Calculations on a N-for-O substitution ($\mathrm{N_{O}}$) (site 2 of 3) in WBaO$_{4}$ in P2$_{1}$/m, #11 (site fraction 1/16) with DFT-r2SCAN yield a lattice parameter along the a axis of 4.219 Å, a lattice constant b of 5.778 Å, a c lattice constant of 7.581 Å, an average distance from the dopant atom to the nearest neighboring atom of 1.875 Å and a volume change per atom of -0.153 %.

With DFT-r2SCAN, we obtain for Co$_{3}$Fe$_{5}$ in R-3m, #166 a lattice parameter along the a axis of 4.007 Å and a c lattice constant of 19.66 Å.

Calculations on a P-for-Se substitution ($\mathrm{P_{Se}}$) (site 5 of 5) in Ga$_{5}$In$_{3}$Se$_{5}$S$_{3}$ in P3m1, #156 (site fraction 1/15) with r2SCAN+D3(BJ) yield a lattice parameter along the a axis of 3.799 Å, a c lattice constant of 31.94 Å, a ⟨d⟩ from the doped site to its 3 NNs of 2.473 Å and a volume change per atom of -0.902 %.

Calculations on a S-for-B substitution ($\mathrm{S_{B}}$) in Ti$_{4}$BN$_{2}$ in Cmcm, #63 (site fraction 1/6) with DFT-r2SCAN yield a lattice parameter along the a axis of 3.064 Å, a lattice constant b of 9.899 Å, a c lattice constant of 10.23 Å, a ⟨d⟩ from the doped site to its 6 NNs of 2.404 Å and a volume change per atom of 0.949 %.

With DFT-r2SCAN, we obtain for Sn$_{3}$PbSe$_{4}$ in Cmmm, #65 a lattice parameter along the a axis of 8.569 Å, a lattice constant b of 12.11 Å and a c lattice constant of 4.283 Å.

Calculations on a Hf-for-Zr substitution ($\mathrm{Hf_{Zr}}$) (site 1 of 2) in MoZr$_{2}$Ti$_{2}$C$_{5}$ in R3m, #160 (site fraction 1/8) with DFT-r2SCAN yield a lattice parameter along the a axis of 3.170 Å, a c lattice constant of 38.85 Å, a ⟨d⟩ from the doped site to its 6 NNs of 2.284 Å and a volume change per atom of -0.220 %.

Calculations on Al$_{3}$InSc$_{3}$N$_{7}$ in Cm, #8 with DFT-r2SCAN yield a lattice parameter along the a axis of 9.610 Å, a lattice constant b of 4.415 Å and a c lattice constant of 6.860 Å.

With DFT-r2SCAN, we obtain for Se substituting for P in Ca2Cu4Si3P in P4mm (1 in 4) a lattice parameter along the a axis of 4.018 Å, a c lattice constant of 9.960 Å, a ⟨d⟩ from the doped site to its 5 NNs of 2.646 Å and a volume change per atom of 1.553 %.

Calculations on Ge substituting for Ga in Pt2AgGa in P4/mmm (1 in 8) with DFT-r2SCAN yield a lattice parameter along the a axis of 2.893 Å, a c lattice constant of 7.372 Å, a ⟨d⟩ from the doped site to its 12 NNs of 2.703 Å and a volume change per atom of 0.219 %.

With DFT-r2SCAN, we obtain for a C-for-N substitution ($\mathrm{C_{N}}$) (site 2 of 7) in Al$_{3}$B$_{4}$N$_{7}$ in R3m, #160 (dopant: C, 4.76%) a lattice parameter along the a axis of 2.820 Å, a c lattice constant of 48.20 Å, a ⟨d⟩ from the doped site to its 4 NNs of 1.791 Å and a volume change per atom of 0.675 %.

Calculations on the S_{Se} defect (next to 3 Na, 2 Sc and 1 Y) in Na₂YScSe₄ in P2/m (12.5% S) with DFT-HSE06 yield a lattice parameter along the a axis of 6.941 Å, a lattice constant b of 4.006 Å, a c lattice constant of 7.282 Å, a ⟨d⟩ from the doped site to its 6 NNs of 2.867 Å and a volume change per atom of -1.456 %.

Calculations on tetragonal Pd₂CeGe₂ in I4/mmm, No. 139 with DFT-PBEsol yield a lattice parameter along the a axis of 4.239 Å and a c lattice constant of 10.15 Å. Measurements on it find a = 4.337, c = 10.051 Å (ThCr2Si2-type tetragonal, powder XRD).